First-principles data

In experiments on Sc3BIn (Pm-3m), the volume is 18.96 Å³/atom (diffraction). Within revTPSS, antiperovskite Sc3BIn (Pm-3m, cubic) is found to have a volume per atom of 20.3 Å³/atom.

Within PET-OMat-S+D3(BJ) (machine-learned potential), magnesium zinc oxide (MgZnO2) (R-3m, rhombohedral) ([0001] axis strained uniaxially by -1.5%) is found to have a volume per atom of 9.6 Å³/atom.